First-principles data

| formula | space group | case | method | remark | result | experiment |
|---|---|---|---|---|---|---|
| Mg2ZnCdSn2O8 | Imm2 | - | PBEsol | doubtful | direction-averaged hole mass mh (harmonic mean) 1.882 mₑ | - |
| GaN | - | - | WC | - | lowest zone-center optical phonon frequency (negative if imaginary) 137.1 cm-1 | - |
| MnTa2Ti3 | R-3m, no. 166 | - | PBEsol | - | V/N 15.5 A^3/atom | - |
| HfNi2Si2 | I4/mmm, no. 139 | in the TiNi2Si2 lattice | HSE06 | without LO-TO splitting | ω_max(Γ) 541 cm-1 | - |
| Ga4TeSeS2 | R3m | - | RS-DDH | - | calculated Eg^dir 1.278 eV | - |
| AuF6K | R-3, no. 148 | - | PBEsol | - | lowest zone-center optical phonon frequency (negative if imaginary) 62.22 cm-1; ⟨ε∞⟩ 2.523; orientationally averaged refractive index in the long-wavelength limit 1.588; birefringence (ne − no) 0.048 | - |
| AsInSn | F-43m, no. 216 | - | PBEsol | doubtful; without LO-TO splitting | ω_max(Γ) 93 cm-1 | - |
| Ag2HfLiNaS4 | P-42m, no. 111 | +1% biaxial strain parallel to (001) | GW (G0W0@r2SCAN) | - | calculated bandgap energy 3.03 eV | - |
| ScZn2 | P-62m, no. 189 | - | LDA | doubtful: it includes the strain energy of another functional's geometry | E_form -0.37 eV per atom | - |
| CuGaHg2S4 | I-4, no. 82 | - | HISS | - | calculated bandgap energy 1.58 eV | - |
| 3R-AgInO2 | - | ε = +2.4% along [1-100], all other strain components zero | r2SCAN | - | calculated bandgap energy 0.67 eV | unstrained AgInO2 (3-layer polytype, R-3m): band gap 2.1 eV (powder, diffuse reflectance) |
| NbAu2 | I4/mmm | - | HSE06 | - | E_form -0.11 eV per atom | - |
| AgO3Se | P21/m, no. 11 | - | MACE-MPA-0 (machine-learned potential) | doubtful: it relaxed to a cell whose proportions differ from the given one's by over 8% | V/N 13.6 A^3/atom | - |
| BaLuCu2Ge2 | P-3m1 | - | PBEsol | - | lowest zone-center optical phonon frequency (negative if imaginary) 67.09 cm-1; basal-plane resistivity due to electron-phonon scattering at room temperature 35.73 μΩ cm; c-axis resistivity due to electron-phonon scattering at room temperature 82.66 μΩ cm; electron-phonon coupling parameter 0.498; electron MFP at room temperature 7.500 nm | - |
| ordered WSe1.5Te0.5 | Imm2, no. 44 | - | r2SCAN+rVV10 | - | maximum phonon frequency at Γ (simulation cell) 303.4 cm-1 | - |
| Ti3MoSi2Ge2 | Pmm2 | - | r2SCAN | - | electronic DOS in a window of about ±0.2 eV centered on the Fermi energy 0.483 states/eV per atom | - |
| GeTiW | I4mm, no. 107 | - | HSE06 | - | electronic DOS in a window of about ±0.2 eV centered on the Fermi energy 0.294 states/eV per atom; mean Fermi velocity ⟨vF⟩ 3.940 10⁵ m/s; Voigt–Reuss–Hill shear modulus 114.0 GPa; polycrystalline Young's modulus (Hill) 288.4 GPa; elastic tensor component C11 332.9 GPa; elastic tensor component C12 138.8 GPa | - |
| AlAu3GaSb5 | R3m, no. 160 | - | r2SCAN | - | density ρ 7.403 g/cm^3; mean nearest-neighbor separation 2.655 angstrom; lattice parameter a 4.317 angstrom; lattice parameter c 54.05 angstrom; mean Au-site bond distance (CN = 4) 2.671 angstrom | - |
| MgN4Sc2Zr | I-42m, no. 121 | - | LDA | - | calculated Eg^dir 2.269 eV | - |
| Pb4Se2STe | Cm | +2% uniaxial strain along [001] | HSE06 | - | calculated Eg^dir 1.018 eV | - |
| Co2Ge2Y | Fmmm, no. 69 | - | HSE06 | - | V/N 15.4 A^3/atom | - |
| Ag4Zn2Ga | Cmmm | - | OFR2 | - | electronic DOS in a window of about ±0.2 eV centered on the Fermi energy 0.316 states/eV per atom | - |
| β-O5V2 | - | - | optB88-vdW | - | calculated bandgap energy 1.36 eV | O5V2 (Pmmn): band gap 2.23 eV |
| Cd4SSeTe2 | P3m1 | - | r2SCAN | - | E_form -0.65 eV per atom | - |